Calculated properties

FeNiAl5 (Amm2) / r2SCAN meta-GGA / total magnetic moment per atom: 0.00 μ_B/atom
MgCrP2O7 (P-1) / r2SCAN+U / total magnetic moment per atom: 0.00 μ_B/atom
KZnPuBr6 (P-31c) / r2SCAN+U / total magnetic moment per atom: 0.56 μ_B/atom
chalcocyanite (copper sulphate) / r2SCAN meta-GGA / total magnetic moment per atom: 0.00 μ_B/atom
Mn2Rh3Ga (Cmmm) / r2SCAN meta-GGA / total magnetic moment per atom: 0.00 μ_B/atom
CeYTe3 (Cmcm) / r2SCAN+rVV10 / total magnetic moment per atom: 0.00 μ_B/atom
RbKMnF4 (I4mm) / r2SCAN+U / total magnetic moment per atom: 0.00 μ_B/atom
Fe2Co2Al (R-3m) / r2SCAN meta-GGA / total magnetic moment per atom: 1.70 μ_B/atom
La2MgNbO6 (R-3) / r2SCAN meta-GGA / total magnetic moment per atom: 0.00 μ_B/atom
LaAc3Cr4O12 (Pm) / r2SCAN+U / total magnetic moment per atom: 0.00 μ_B/atom
AgFe2Br6Cl2 (P-1) / r2SCAN+U+rVV10 / total magnetic moment per atom: 0.00 μ_B/atom
Mn11Si5 (Pm-3m) / r2SCAN meta-GGA / total magnetic moment per atom: 0.06 μ_B/atom
La3ZnIn (Cmcm) / r2SCAN meta-GGA / total magnetic moment per atom: 0.26 μ_B/atom
KCaMnBr5 (C2/c) / r2SCAN+U+rVV10 / total magnetic moment per atom: 0.00 μ_B/atom
FeCoPt3 (P21/m) / r2SCAN meta-GGA / total magnetic moment per atom: 1.28 μ_B/atom
Li2FeSi4O10 (P-1) / r2SCAN+U / total magnetic moment per atom: 0.24 μ_B/atom
RbCoInF6 (C2/c) / r2SCAN+U / total magnetic moment per atom: 0.00 μ_B/atom
CsOsNbO6 (Imma) / r2SCAN meta-GGA / total magnetic moment per atom: 0.22 μ_B/atom
Sr2MnTiO6 (P4/mmm) / r2SCAN+U / total magnetic moment per atom: 0.00 μ_B/atom
Ti3Au2Al3 (Pmmm) / r2SCAN meta-GGA / total magnetic moment per atom: 0.00 μ_B/atom
Ba4MgSn3O12 (Im-3m) / r2SCAN meta-GGA / total magnetic moment per atom: 0.10 μ_B/atom
UCoAs2 (P4/nmm) / r2SCAN meta-GGA / total magnetic moment per atom: 0.14 μ_B/atom [lab value: saturation moment per atom 0.45 μB]
NaTcF6 (P312) / r2SCAN meta-GGA / total magnetic moment per atom: 0.00 μ_B/atom
Sr3Cu2RhO9 (P-3m1) / r2SCAN meta-GGA / total magnetic moment per atom: 0.00 μ_B/atom